formula & symmetry & expt. & theory & average volume per atom [Å³/atom] \\
\hline
RuNpCsS3 & P21/m & - & r2SCAN+rVV10 & 27.7 \\
Al6Ga12Ge & R-3 & - & DFT (r2SCAN) & 18.8 \\
K2IF5 & P-1 & - & DFT (r2SCAN) & 19.5 \\
Zr2HfScO & P4/mmm & - & DFT (r2SCAN) & 18.4 \\
PaCrTe4 & C2/m & - & r2SCAN+rVV10 & 32.2 \\
RbNdSiC4N8 & I-4 & - & DFT (r2SCAN) & 16.2 \\
C10H10K2O8S2 & P21/c & - & r2SCAN+rVV10 & 11.0 \\
KPuS2O8 & P-1 & - & DFT (r2SCAN) & 13.2 \\
Ag2YbSe2 & P-3m1 & - & DFT (r2SCAN) & 22.9 \\
U3NaK4O12 & Im-3m & - & DFT (r2SCAN) & 16.1 \\
Mg4IrPd3 & P4/mmm & - & DFT (r2SCAN) & 15.4 \\
SrB2O4 & Cc & SrB2O4 (Pbcn): volume = 12.26 Å³/atom (293 K, diffraction) & DFT (r2SCAN) & 11.1 \\
Ag2Cs4AsP & Amm2 & - & r2SCAN+rVV10 & 34.7 \\
Sr4AsPBr2 & P2/m & - & r2SCAN+rVV10 & 31.9 \\
Ti2PS2 & R-3m & - & r2SCAN+rVV10 & 17.7 \\
VTiAs & Pnma & - & DFT (r2SCAN) & 14.7 \\
RhFeTi2 & P4/mmm & - & DFT (r2SCAN) & 14.2 \\
InMnPt2 & I4/mmm & - & DFT (r2SCAN) & 16.1 \\
ZnAu6Cu5 & P2/m & - & DFT (r2SCAN) & 14.7 \\
NpLiRb2S4 & P2/m & - & r2SCAN+rVV10 & 25.7 \\
GaScTe2 & R-3m & - & r2SCAN+rVV10 & 27.6 \\
HgMoCl6 & P-1 & - & r2SCAN+U+rVV10 & 25.7 \\
Mg14ZrCu & P-6m2 & - & DFT (r2SCAN) & 21.5 \\
Rb2U3PuO12 & R-3m & - & r2SCAN+U & 19.8 \\
Ti2Ru5B4 & Pbam & - & DFT (r2SCAN) & 11.1 \\
VTl3Cl6 & P21/c & - & r2SCAN+U+rVV10 & 27.9 \\
Ti2Tb2O5S2 & I4/mmm & volume = 14.89 Å³/atom (diffraction) & DFT (r2SCAN) & 14.9 \\
La2HfFe9 & R-3m & - & DFT (r2SCAN) & 15.7 \\
Pd3IrGe2 & Ibam & - & DFT (r2SCAN) & 15.7 \\
PaDy3Tl3S8 & R-3m & - & r2SCAN+rVV10 & 27.5 \\
C15 Rh2Pu & - & volume = 17.49 Å³/atom (diffraction) & DFT (r2SCAN) & 17.7 \\
AgPd2Mo & P4/mmm & - & DFT (r2SCAN) & 15.5 \\